Calculated properties

At the HSE06+BSE level, GaAlN₂ in P3m1 (+2.4% biaxial strain in the (10-10) plane) shows a 589 nm refractive index with excitonic contributions included of 2.355.
At the HSE06+BSE level, Al₄GeSnO₁₀ in Amm2 shows a 589 nm refractive index with excitonic contributions included of 1.878.
At the HSE06+BSE level, La₂HfZrO₇ in Cm (at 15 GPa) shows a 589 nm refractive index with excitonic contributions included of 2.291.
At the HSE06+BSE level, Ca3ZnO4 in Cmmm (-0.8% uniaxial strain along [001]) shows a 589 nm refractive index with excitonic contributions included of 2.099.
At the G0W0+BSE level, K₂CdZnF₆ in Fm3̄m shows a 589 nm refractive index with excitonic contributions included of 1.522.
According to HSE06+BSE, Mg₂SiGeN₄ in Pc has a 589 nm refractive index with excitonic contributions included of 2.223.
When GaAl2N3 (alloy, P63mc) is measured, the refractive index is 2.174 (film, in the basal plane, prism coupling at 632.8 nm). According to HSE06+BSE, GaAl₂N₃ in P6₃mc (at 16 GPa) has a 589 nm refractive index with excitonic contributions included of 2.217.
According to HSE06+BSE, Ba3InO4F in I4/mcm has a 589 nm refractive index with excitonic contributions included of 2.048.
According to HSE06+BSE, SbAsO₄ in I4₁/a has a 589 nm refractive index with excitonic contributions included of 2.566.
According to HSE06+BSE, SrCaO₂ in P4̄m2 has a 589 nm refractive index with excitonic contributions included of 1.927.
According to G0W0+BSE, CuCNSe in R3m (on the lattice of CuCNS) has a 589 nm refractive index with excitonic contributions included of 2.378.
Measurements on MgO (Fm-3m) find a refractive index of 1.7 (at 2200 nm, 298 K). According to G0W0+BSE, B2 MgO has a 589 nm refractive index with excitonic contributions included of 1.918.
According to HSE06+BSE, ScAlN2 in C2/m has a 589 nm refractive index with excitonic contributions included of 2.851.
At the HSE06+BSE level, InAl₃N₄ in Pm shows a 589 nm refractive index with excitonic contributions included of 2.334.
As measured, unstrained MgAl2O4 (spinel, Fd-3m) has a refractive index of 1.718 (isotropic). According to HSE06+BSE, MgAl₂O₄ spinel in Fd3̄m (-1.2% uniaxial strain along [111]) has a 589 nm refractive index with excitonic contributions included of 1.774.
At the HSE06+BSE level, calcite-type GaBO₃ shows a 589 nm refractive index with excitonic contributions included of 1.958.
At the HSE06+BSE level, SnGe₂O₆ in P3̄1m shows a 589 nm refractive index with excitonic contributions included of 2.029.
In the lab, unstrained BP (F-43m) shows a refractive index of 3.32 (at 488 nm, 298 K, Brewster angle). According to HSE06+BSE, zinc-blende BP (+3% shear strain between [001] and [110]) has a 589 nm refractive index with excitonic contributions included of 3.222.
According to HSE06+BSE, ScGaN₂ in R3m has a 589 nm refractive index with excitonic contributions included of 2.579.
At the HSE06+BSE level, Bi₂LuO₄F in C2/m shows a 589 nm refractive index with excitonic contributions included of 2.444.
According to G0W0+BSE, Cs2Ca2Br5Cl in Amm2 has a 589 nm refractive index with excitonic contributions included of 1.740.
At the HSE06+BSE level, MgZnO₂ in I4₁/amd (at 2.5 GPa) shows a 589 nm refractive index with excitonic contributions included of 1.967.
According to HSE06+BSE, RbInO2 in R3m has a 589 nm refractive index with excitonic contributions included of 2.069.
At the HSE06+BSE level, Y₂HfO₅ in Cmcm shows a 589 nm refractive index with excitonic contributions included of 1.970.
According to HSE06+BSE, Mg₃BeC₈ in Immm has a 589 nm refractive index with excitonic contributions included of 2.209.
At the HSE06+BSE level, Pb₂AlTaO₆ in Fm3̄m (on the lattice of Ba2AlTaO6) shows a 589 nm refractive index with excitonic contributions included of 2.701.
As measured, unstrained BN (zincblende, F-43m) has a refractive index of 2.117 (visible range). According to HSE06+BSE, BN in F-43m (+2.4% biaxial strain in the (110) plane) has a 589 nm refractive index with excitonic contributions included of 2.261.
According to HSE06+BSE, MgLu₂HfO₆ in R3 has a 589 nm refractive index with excitonic contributions included of 2.053.
According to HSE06+BSE, LiAlS₂ in P4̄m2 has a 589 nm refractive index with excitonic contributions included of 2.256.
Experiment gives unstrained AlN (P63mc) a refractive index of 2.15 (infrared). At the G0W0+BSE level, cubic AlN in F4̄3m (-2% uniaxial strain along [110]) shows a 589 nm refractive index with excitonic contributions included of 2.193.
Experimentally, CaSiO3 (phase not stated) has a refractive index of 1.63 (powder). According to HSE06+BSE, cubic CaSiO3 perovskite in Pm-3m has a 589 nm refractive index with excitonic contributions included of 1.927.
At the HSE06+BSE level, BeZnSe₂ in P4̄m2 (+2% uniaxial strain along [001], other dimensions held) shows a 589 nm refractive index with excitonic contributions included of 2.746.